{"formula": "cubic AmO2 (americium dioxide)", "sg": "#225", "xc": "r2SCAN meta-GGA", "V/N [Å³ per atom]": 13.0, "experimental value": "volume = 12.95 Å³/atom (diffraction)"}
{"formula": "tetragonal Sc4CoRu", "sg": "#123", "xc": "r2SCAN meta-GGA", "minimum scandium–cobalt bond distance d_min [Å]": 2.72, "minimum scandium–ruthenium bond distance d_min [Å]": 2.73}
{"formula": "Cr2VTe6", "sg": "C2/m", "xc": "r2SCAN+rVV10", "total magnetic moment per atom [μB per atom]": 0.00}
{"formula": "orthorhombic Ta5Ru3", "sg": "#65", "xc": "r2SCAN meta-GGA", "bulk modulus B [GPa]": 256}
{"formula": "monoclinic C10H10Cl2", "sg": "#4", "xc": "r2SCAN+rVV10", "elastic modulus c11 [GPa]": 18.1, "elastic modulus c12 [GPa]": 9.8, "elastic modulus c13 [GPa]": 7.4, "elastic modulus c22 [GPa]": 26.2, "elastic modulus c23 [GPa]": 2.3, "elastic modulus c33 [GPa]": 28.7}
{"formula": "monoclinic InV3O9", "sg": "#15", "xc": "r2SCAN shifted to the HSE06 gap", "lowest photon energy with direct absorption coefficient α_dir ≥ 1 μm⁻¹ [eV]": 4.30, "calculated E_onset − E_g [eV]": 0.09, "lowest photon energy with direct absorption coefficient α_dir ≥ 10 μm⁻¹ [eV]": 4.45, "direct contribution to the absorption coefficient at 589 nm [per μm]": 0.00, "ideal solar cell efficiency η (thickness L = 0.5 μm, direct absorption) [%]": 0.0}
{"formula": "monoclinic InSbBr4", "sg": "#15", "xc": "r2SCAN+rVV10", "average volume of indium atoms by Bader partitioning [Å³]": 30.3, "average volume of antimony atoms by Bader partitioning [Å³]": 22.4, "average volume of bromine atoms by Bader partitioning [Å³]": 36.4}
{"formula": "trigonal Rb2Zr(AsO4)2", "sg": "#147", "xc": "r2SCAN meta-GGA", "DOS effective mass m_d* of the conduction band [mₑ]": 1.1, "N_C (300 K) [per cm³]": 2.8e+19, "CB1–CB2 separation [eV]": 0.53, "valence-band hole effective mass [mₑ]": 18, "m*_DOS,h [mₑ]": 27, "valence-band effective DOS at 300 K [per cm³]": 3.5e+21}
{"formula": "rhombohedral NdCdPO", "sg": "#166", "xc": "r2SCAN meta-GGA", "remark": "4f levels left out", "calculated E_g (direct) [eV]": 1.63}
{"formula": "triclinic C13H18N2O4S", "sg": "#2", "xc": "r2SCAN+rVV10", "energy separation between the two highest valence bands [eV]": 0.00}
{"formula": "trigonal PbCdZnCl6", "sg": "#163", "xc": "r2SCAN+rVV10", "⟨q_Bader⟩(Pb) [e]": 1.38, "⟨q_Bader⟩(Cd) [e]": 1.23, "⟨q_Bader⟩(Zn) [e]": 1.24, "⟨q_Bader⟩(Cl) [e]": -0.64}
{"formula": "orthorhombic Sc6Ru5Ge", "sg": "#71", "xc": "r2SCAN meta-GGA", "enthalpy of formation [eV per atom]": -0.66}
{"formula": "rhombohedral La3ScS6", "sg": "#148", "xc": "r2SCAN+rVV10", "energy separation between the two highest valence bands [eV]": 0.00}
{"formula": "trigonal ordered CdTe0.5S0.5", "sg": "#156", "xc": "HSE06 hybrid DFT", "calculated E_g (direct) [eV]": 0.89, "calculated electronic band gap E_g with SOC included [eV]": 0.60, "calculated E_g^dir (with SOC) [eV]": 0.60}
{"formula": "monoclinic Ba2In3Ge", "sg": "#8", "xc": "r2SCAN meta-GGA", "average volume of barium atoms by Bader partitioning [Å³]": 30.0, "average volume of indium atoms by Bader partitioning [Å³]": 32.2, "average volume of germanium atoms by Bader partitioning [Å³]": 33.7}
{"formula": "Pd7Cu4Zn", "sg": "P-3m1", "xc": "r2SCAN meta-GGA", "Fermi-level density of states [per eV per atom]": 0.38}
{"formula": "cubic Ba2NiUO6", "sg": "#225", "xc": "HSE06 hybrid DFT", "calculated E_g (direct) [eV]": 3.24, "calculated electronic band gap E_g with SOC included [eV]": 3.00}
{"formula": "orthorhombic KBi3O4Cl2", "sg": "#38", "xc": "r2SCAN meta-GGA", "energy separation between the two highest valence bands [eV]": 0.03}
{"formula": "trigonal Ag2Ga7", "sg": "#162", "xc": "r2SCAN meta-GGA", "plasma frequency [eV]": 8.35, "rms electron group velocity at E_F [×10⁵ m/s]": 11.4, "λ × ρ_0 [×10⁻¹⁶ Ω m²]": 8.61, "lowest plasma frequency ω_p [eV]": 7.52, "maximum plasma frequency [eV]": 8.74, "electrical resistivity times electron mean free path (ρ·λ) for transport along the best axis [×10⁻¹⁶ Ω m²]": 8.09}
{"formula": "monoclinic ordered Hf0.5Ti0.5S2", "sg": "#12", "xc": "r2SCAN+rVV10 shifted to the HSE06 gap", "n(589 nm) for E ⊥ bc": 3.41, "refractive index along the b axis at 589 nm": 4.09, "n (E ∥ c, λ = 589 nm)": 4.40}
{"formula": "monoclinic Sr3CaRu2O9", "sg": "#14", "xc": "r2SCAN meta-GGA", "average volume of strontium atoms by Bader partitioning [Å³]": 16.2, "average volume of calcium atoms by Bader partitioning [Å³]": 10.5, "average volume of ruthenium atoms by Bader partitioning [Å³]": 9.8, "average volume of oxygen atoms by Bader partitioning [Å³]": 13.1}
{"formula": "monoclinic K3La(PO4)2", "sg": "#11", "xc": "r2SCAN meta-GGA", "bulk modulus B [GPa]": 56}
{"formula": "monoclinic Sr4Ga(CN2)N3", "sg": "#14", "xc": "r2SCAN with spin–orbit coupling", "valence-band spin-splitting energy [meV]": 0.00, "linear-in-k valence-band spin-splitting parameter [eV Å]": 0.00, "energy separation of the spin-split conduction bands [meV]": 0.00, "conduction band spin splitting parameter α_c [eV Å]": 0.00}
{"formula": "tetragonal HgGeSb2", "sg": "#122", "xc": "r2SCAN+rVV10", "minimum germanium–antimony bond distance d_min [Å]": 2.66, "minimum mercury–antimony bond distance d_min [Å]": 2.79}